Simulation summary

LDA gives ordered In0.5Ga0.5P [No. 156] (1 + 1 superlattice) an isotropic shear modulus μ (Hill approximation) of 40.97 GPa, a VRH Young's modulus of 104.9 GPa, a Poisson's ratio from the Hill-averaged bulk and shear moduli of 0.281, an estimated Vickers hardness (empirical correlation) of 6.186 GPa, a polycrystalline longitudinal elastic wave velocity v_l of 5.408 km/s and a transverse wave speed c_T in a polycrystalline solid of 2.986 km/s.
In experiments on ZnS (P63mc), the shear modulus is 33.3 GPa (single crystal), the Young's modulus is 87.3 GPa (single crystal), the C11 is 122 GPa (single crystal, ultrasonic), the C12 is 59 GPa (single crystal, ultrasonic), the C13 is 50.9 GPa and the C33 is 140 GPa (single crystal, ultrasonic). CHGNet 0.3.0 (machine-learned potential) predicts that wurtzite ZnS [P63mc] has an isotropic shear modulus μ (Hill approximation) of 22.68 GPa, a VRH Young's modulus of 61.14 GPa, a c11 of 100.2 GPa, a c12 of 48.29 GPa, a c13 of 49.35 GPa and a c33 of 109.6 GPa.
PET-OMat-S (machine-learned potential) predicts that Ba2Mg2BiSbH2 [No. 99] (1 + 1 superlattice) has an isotropic shear modulus μ (Hill approximation) of 19.36 GPa, a VRH Young's modulus of 47.07 GPa, a largest normal-mode wavenumber at the simulation cell's Brillouin-zone center of 715.9 cm⁻¹, a Poisson's ratio from the Hill-averaged bulk and shear moduli of 0.216, a polycrystalline longitudinal elastic wave velocity v_l of 3.225 km/s and a transverse wave speed c_T in a polycrystalline solid of 1.941 km/s.
PBEsol predicts that LiSePS [No. 6] has an isotropic shear modulus μ (Hill approximation) of 25.00 GPa, a VRH Young's modulus of 61.26 GPa, a largest normal-mode wavenumber at the simulation cell's Brillouin-zone center of 513.8 cm⁻¹, a Poisson's ratio from the Hill-averaged bulk and shear moduli of 0.225, a polycrystalline longitudinal elastic wave velocity v_l of 4.588 km/s and a transverse wave speed c_T in a polycrystalline solid of 2.733 km/s.
MACE-MPA-0 (machine-learned potential) predicts that Ta4AuGa [I422] has an isotropic shear modulus μ (Hill approximation) of 49.54 GPa, a VRH Young's modulus of 138.6 GPa, a c11 of 294.9 GPa, a c12 of 214.7 GPa, a c13 of 176.9 GPa and a c33 of 332.4 GPa.
MACE-MPA-0 (machine-learned potential) gives Ni4Au [No. 71] an isotropic shear modulus μ (Hill approximation) of 66.40 GPa, a VRH Young's modulus of 177.2 GPa, a Poisson's ratio from the Hill-averaged bulk and shear moduli of 0.334, a polycrystalline longitudinal elastic wave velocity v_l of 4.801 km/s, a transverse wave speed c_T in a polycrystalline solid of 2.395 km/s and a θ_D from elastic constants of 345.8 K.
MACE-MPA-0 (machine-learned potential) predicts that Y4PTeSe2 [P2/m] has an isotropic shear modulus μ (Hill approximation) of 39.09 GPa, a VRH Young's modulus of 98.83 GPa, a largest normal-mode wavenumber at the simulation cell's Brillouin-zone center of 285.6 cm⁻¹, a Poisson's ratio from the Hill-averaged bulk and shear moduli of 0.264, a polycrystalline longitudinal elastic wave velocity v_l of 4.694 km/s and a transverse wave speed c_T in a polycrystalline solid of 2.657 km/s.
PET-OMat-S (machine-learned potential) predicts that ZrSnSe2S2 [No. 5] (1 + 1 superlattice) has an isotropic shear modulus μ (Hill approximation) of 6.13 GPa, a VRH Young's modulus of 14.86 GPa, a largest normal-mode wavenumber at the simulation cell's Brillouin-zone center of 350.5 cm⁻¹, a Poisson's ratio from the Hill-averaged bulk and shear moduli of 0.212, a polycrystalline longitudinal elastic wave velocity v_l of 2.165 km/s and a transverse wave speed c_T in a polycrystalline solid of 1.308 km/s.
MACE-MPA-0 (machine-learned potential) gives Nb2SiB [No. 194] an isotropic shear modulus μ (Hill approximation) of 72.68 GPa, a VRH Young's modulus of 185.6 GPa, a c11 of 190.5 GPa, a c12 of 68.88 GPa, a c13 of 138.9 GPa and a c33 of 259.2 GPa.
PET-OMAD-S (machine-learned potential) predicts that ZrTaC2 [R-3m] (2 + 2 superlattice) has an isotropic shear modulus μ (Hill approximation) of 169.1 GPa, a VRH Young's modulus of 415.9 GPa, a Poisson's ratio from the Hill-averaged bulk and shear moduli of 0.230, a polycrystalline longitudinal elastic wave velocity v_l of 6.784 km/s, a transverse wave speed c_T in a polycrystalline solid of 4.017 km/s and a θ_D from elastic constants of 582.9 K.
MACE-MPA-0 (machine-learned potential) predicts that Ta2NiIrP2 [No. 31] (2 + 2 superlattice) has an isotropic shear modulus μ (Hill approximation) of 68.77 GPa, a VRH Young's modulus of 190.0 GPa, a largest normal-mode wavenumber at the simulation cell's Brillouin-zone center of 396.1 cm⁻¹, a Poisson's ratio from the Hill-averaged bulk and shear moduli of 0.381, a polycrystalline longitudinal elastic wave velocity v_l of 5.133 km/s and a transverse wave speed c_T in a polycrystalline solid of 2.250 km/s.
PET-OMat-S (machine-learned potential) gives MnV2Mo [No. 71] an isotropic shear modulus μ (Hill approximation) of 72.85 GPa, a VRH Young's modulus of 196.3 GPa, a largest normal-mode wavenumber at the simulation cell's Brillouin-zone center of 320.9 cm⁻¹, a Poisson's ratio from the Hill-averaged bulk and shear moduli of 0.348, a polycrystalline longitudinal elastic wave velocity v_l of 6.276 km/s and a transverse wave speed c_T in a polycrystalline solid of 3.034 km/s.
rev-vdW-DF2 gives BiSeCl [P63mc] an isotropic shear modulus μ (Hill approximation) of 12.87 GPa, a VRH Young's modulus of 32.69 GPa, a c11 of 56.28 GPa, a c12 of 21.02 GPa, a c13 of 13.63 GPa and a c33 of 24.69 GPa.
PET-OMat-S (machine-learned potential) gives La2NiPtCu4 [No. 7] (2 + 2 superlattice) an isotropic shear modulus μ (Hill approximation) of 26.62 GPa, a VRH Young's modulus of 71.82 GPa, a Poisson's ratio from the Hill-averaged bulk and shear moduli of 0.349, a polycrystalline longitudinal elastic wave velocity v_l of 3.655 km/s, a transverse wave speed c_T in a polycrystalline solid of 1.762 km/s and a θ_D from elastic constants of 220.9 K.
PET-OMat-S (machine-learned potential) predicts that rutile ruthenia has an isotropic shear modulus μ (Hill approximation) of 108.3 GPa, a VRH Young's modulus of 285.1 GPa, a c11 of 304.8 GPa, a c12 of 226.4 GPa, a c13 of 189.4 GPa and a c33 of 552.5 GPa.
EAM (force field) predicts that Co6NiPt [No. 123] (1 + 1 superlattice) has an isotropic shear modulus μ (Hill approximation) of 59.22 GPa, a VRH Young's modulus of 160.2 GPa, a c11 of 274.3 GPa, a c12 of 107.2 GPa, a c13 of 164.8 GPa and a c33 of 206.5 GPa.
PET-OMat-S (machine-learned potential) predicts that Nb2Ti2MoWCo2 [No. 28] (2 + 2 superlattice) has an isotropic shear modulus μ (Hill approximation) of 53.03 GPa, a VRH Young's modulus of 144.9 GPa, a Poisson's ratio from the Hill-averaged bulk and shear moduli of 0.366, a polycrystalline longitudinal elastic wave velocity v_l of 5.209 km/s, a transverse wave speed c_T in a polycrystalline solid of 2.394 km/s and a θ_D from elastic constants of 323.9 K.
PET-OMat-S (machine-learned potential) predicts that TaV5 [No. 164] has an isotropic shear modulus μ (Hill approximation) of 19.15 GPa, a VRH Young's modulus of 55.31 GPa, a c11 of 189.5 GPa, a c12 of 158.4 GPa, a c13 of 150.6 GPa and a c33 of 195.1 GPa.
MACE-MPA-0 (machine-learned potential) gives Sc3TiNiPt [No. 123] (1 + 1 superlattice) an isotropic shear modulus μ (Hill approximation) of 36.06 GPa, a VRH Young's modulus of 96.34 GPa, a c11 of 142.3 GPa, a c12 of 63.55 GPa, a c13 of 84.75 GPa and a c33 of 129.9 GPa.
EAM (force field) gives Zr4Co4NiPd [No. 47] (1 + 1 superlattice) an isotropic shear modulus μ (Hill approximation) of 31.39 GPa, a VRH Young's modulus of 88.11 GPa, a Poisson's ratio from the Hill-averaged bulk and shear moduli of 0.404, a polycrystalline longitudinal elastic wave velocity v_l of 4.924 km/s, a transverse wave speed c_T in a polycrystalline solid of 1.979 km/s and a θ_D from elastic constants of 265.6 K.
SevenNet-0+D3(BJ) (machine-learned potential) gives Zn2HfSnO6 [No. 146] (1 + 1 superlattice) an isotropic shear modulus μ (Hill approximation) of 69.77 GPa, a VRH Young's modulus of 185.4 GPa, a largest normal-mode wavenumber at the simulation cell's Brillouin-zone center of 700.2 cm⁻¹, a Poisson's ratio from the Hill-averaged bulk and shear moduli of 0.329, a polycrystalline longitudinal elastic wave velocity v_l of 6.036 km/s and a transverse wave speed c_T in a polycrystalline solid of 3.049 km/s.
PET-OMAD-S (machine-learned potential) gives HfZrRh2Pd2Ag2 [Pmmm] (1 + 1 superlattice) an isotropic shear modulus μ (Hill approximation) of 80.00 GPa, a VRH Young's modulus of 208.4 GPa, a Poisson's ratio from the Hill-averaged bulk and shear moduli of 0.303, a polycrystalline longitudinal elastic wave velocity v_l of 4.875 km/s, a transverse wave speed c_T in a polycrystalline solid of 2.594 km/s and a θ_D from elastic constants of 344.0 K.
MACE-MPA-0 (machine-learned potential) predicts that RuBC [No. 11] (2 + 2 superlattice) has an isotropic shear modulus μ (Hill approximation) of 104.7 GPa, a VRH Young's modulus of 270.7 GPa, a Poisson's ratio from the Hill-averaged bulk and shear moduli of 0.293, a polycrystalline longitudinal elastic wave velocity v_l of 6.740 km/s, a transverse wave speed c_T in a polycrystalline solid of 3.645 km/s and a θ_D from elastic constants of 588.7 K.
HSE06 gives CeSnO4 [No. 166] (2 + 2 superlattice) an isotropic shear modulus μ (Hill approximation) of 67.75 GPa, a VRH Young's modulus of 183.7 GPa, a Poisson's ratio from the Hill-averaged bulk and shear moduli of 0.356, a polycrystalline longitudinal elastic wave velocity v_l of 6.370 km/s, a transverse wave speed c_T in a polycrystalline solid of 3.013 km/s and a θ_D from elastic constants of 441.2 K.